DFT results

- NiO4Te (P21/c): PBE0 volume 10.9 Å³/atom
- pyrochlore sodium metaantimonate: r2SCAN volume 13.5 Å³/atom [measured: volume 13.27 Å³/atom (diffraction)]
- Ba2Sc2Se5 (P-1): r2SCAN volume 29.1 Å³/atom
- AuGeNbO5 (P21/c): r2SCAN volume 11.8 Å³/atom
- CoPd2Zr (P63/mcm): r2SCAN volume 15.1 Å³/atom
- Al4FePd2 (R-3m): r2SCAN volume 14.8 Å³/atom
- GaO4YZn (P2/m): r2SCAN volume 12.3 Å³/atom
- Mo2N6W (I41/amd): r2SCAN volume 25.4 Å³/atom